Calculated properties

NaAuS in Cmcm, #63 / HSE06 with spin-orbit coupling / calculated band gap: 2.85 eV
trirutile copper(II) tantalate / r2SCAN / largest atomic moment: 0.75 μB / magnetisation: 0.11 T / size of the spin polarisation at Fermi level: 100 %
Sr3Al2O5Cl2 in I4/mmm, #139, spin-paired calculation / r2SCAN / volume: 14.8 Å³/atom; vs measured: Sr3Al2O5Cl2 (P212121): volume = 17.43 Å³/atom (diffraction)
K2CoPdF6 in P4/m / r2SCAN+U / largest atomic moment: 2.58 μB / magnetisation: 0.00 T / lead of parallel spins over the best other order: -165 meV per magnetic atom